First-principles data

When Hf2ZrTiCl12 (space group P-31m) is calculated with DFT (LDA), the ΔH_f is -1.9 eV/atom.
When a freestanding sheet of ordered Hf0.5Zr0.25Ti0.25S2 (space group C2/m, monoclinic) (number of layers: 1) is calculated with MACE-MPA-0+D3(BJ) (machine-learned potential), the ΔH_f is -1.5 eV/atom.
When ordered BiSbSe1.5Te1.5 (space group Pm, monoclinic) is calculated with PBE+D4, the ΔH_f is -0.3 eV/atom.
We ran optB88-vdW on ordered Zr0.5Ti0.5Si (space group Pmc21, orthorhombic) (remark: doubtful: it includes the strain energy of another functional's geometry) and found that its ΔH_f is -0.7 eV/atom.
When a sheet of Bi3SbS2Te4 (space group Cm) (1 layer) is calculated with SevenNet-0+D3(BJ) (machine-learned potential), the ΔH_f is -0.2 eV/atom.
When GaAs (gallium arsenide) is calculated with DFT-PBE, the ΔH_f is -0.3 eV/atom. Experimentally, it has a formation enthalpy of -71 kJ/mol (298 K, thermochemical tables).
We ran DFT-PBEsol on ordered LiTa0.25Nb0.75O3 (space group R3, rhombohedral) and found that its ΔH_f is -2.7 eV/atom.
We ran r2SCAN+D3(BJ) on ordered LiAl0.25Ga0.75C (space group P-43m, cubic) and found that its ΔH_f is 0.0 eV/atom.
We ran DFT-PBE on YGaAlN3 (space group Cm, monoclinic) and found that its ΔH_f is -1.1 eV/atom.
When Hg2ZnS3 (space group Imm2, orthorhombic) is calculated with DFT-PBE, the ΔH_f is -0.4 eV/atom.
When Co4Pd3 (space group C2/m) is calculated with DFT-PBEsol, the ΔH_f is 0.1 eV/atom.
When ordered Si1.5Ge0.5C (space group I-4m2, tetragonal) is calculated with revPBE+D3(BJ) (remark: doubtful: it includes the strain energy of another functional's geometry), the ΔH_f is 0.1 eV/atom.